According to PBEsol, the MoNbAs₂ (101̄0) surface (P3̄m1, no. 164) (film thickness 11.5 Å) has an average distance from each atom to its closest neighbor of 2.511 angstrom, a geometric slab thickness excluding atomic radii of 10.73 angstrom and a minimum interatomic distance of 2.411 angstrom.

At the rev-vdW-DF2 level, S-site Sb (SbS) (next to 3 Mo) in TiMoS₂Te₂ (P3m1, no. 156) (1-in-8 replacement) shows a mean density of states in a window of roughly ±0.4 eV centred on EF of 0.551 states/eV per atom.

At the LDA level, the ordered Zn₀.₅Cd₀.₅Se (112̄0) surface (R3m, no. 160) (film thickness 8.3 Å) shows an electron affinity of 4.44 eV.

At the PBE level, Mg2Ge2AsP3 (C2) shows a mean interatomic distance between phosphorus and its 4 nearest neighbouring atoms of 2.460 angstrom and a mean interatomic distance between arsenic and its 4 nearest neighbouring atoms of 2.542 angstrom.

At the HSE06 level, the GeSi₂ (112̄0) surface (P3m1, no. 156) (H-passivated thin film, t = 3.9 Å) shows a calculated min. direct gap of 2.850 eV.

At the HSE06@PBE level, the AlN (101̄0) surface (film thickness 8.1 Å) shows a calculated E_gap of 3.83 eV. As measured, bulk AlN (adamantine, P63mc) has a band gap of 6.2 eV (300 K).

According to r²SCAN, the body-centered tetragonal ZnO (100) surface (film thickness 5.5 Å) has an average distance from each atom to its closest neighbor of 1.861 angstrom, a geometric slab thickness excluding atomic radii of 3.016 angstrom and a minimum interatomic distance of 1.848 angstrom.

According to PBEsol, ordered In₀.₅Ga₀.₅AlO₃ (R3, no. 146) (remark: doubtful) has a directional harmonic mean hole mass ⟨1/mh*⟩⁻¹ of 2.047 m₀.

At the HSE06 level, the wurtzite AlAs (101̄0) surface (P6₃mc, no. 186) (film thickness 10.4 Å) shows a calculated min. direct gap of 2.411 eV. Experiment gives bulk AlAs (F-43m) a smallest direct gap of 3.02 eV (300 K).

According to r2SCAN+rVV10, the Ga₃As₂P (100) surface (I4̄m2, no. 119) (film thickness 4.0 Å) has an electron affinity of 3.61 eV.

According to PBEsol, B₄N₃P (Cm, no. 8) has a calculated E_gap of 1.07 eV.

According to SevenNet-0 (machine-learned potential), ordered Ta₀.₅Nb₁.₅VC₃ (C2/m, no. 12) has a bulk modulus of 296 GPa.

According to HSEsol, cubic CeO₂ has a calculated min. direct gap of 3.558 eV. In the lab, it shows a smallest direct gap of 3.27 eV (cubic fluorite, powder, UV-vis absorption).

At the BLYP level, Mo8MnCoPt2Ni4 (I4/mmm) shows a magnetic moment per atom of 0.09 μB per atom.

According to PBE, a sheet of SnSiS2Se2 has a mean 2D Young's modulus of 72.84 N/m.

At the vdW-DF level, TiTaGe₂Si₂ (C2, no. 5) shows a mean density of states in a window of roughly ±0.2 eV centred on EF of 0.295 states/eV per atom.

According to PBEsol, a 2D form of NbHfSe₂Te₂ (P2/m, no. 10) (2 monolayers) has a work function Φ of 4.82 eV.

According to LAK, Sb3As5 (R3m) (remark: doubtful: it includes the strain energy of another functional's geometry) has an enthalpy of mixing ΔH_mix with respect to pure R3̄m antimony and R3̄m arsenic of 12.84 meV/atom.

According to LDA, Ga-site Ge (GeGa) in hexagonal GaTe (1-in-16 replacement) has a mean density of states in a window of roughly ±0.4 eV centred on EF of 0.098 states/eV per atom.

According to PBE, the ordered Sc₀.₆Al₀.₄N (100) surface (C2/m, no. 12) (film thickness 13.2 Å) has an electron affinity of 3.11 eV.

At the PBE+D3(BJ) level, ZnAg (C2/m) (remark: doubtful: it includes the strain energy of another functional's geometry) shows an enthalpy of mixing ΔH_mix with respect to pure P63/mmc zinc and P63/mmc silver of -60.80 meV/atom.

At the PBEsol level, Pt-site Ga (GaPt) in vacancy-ordered double perovskite Cs₂PtI₆ (1-in-4 replacement) shows an energy of substitution of -0.36 eV.

According to PBEsol, the (010) surface of Ba3Al2Si2 (Immm) (5.0 Å film) has a mean density of states in a window of roughly ±0.2 eV centred on EF of 1.018 states/eV per atom.

According to PBEsol, Ba2N (R-3m) has a formation energy from the elements of -0.53 eV atom⁻¹.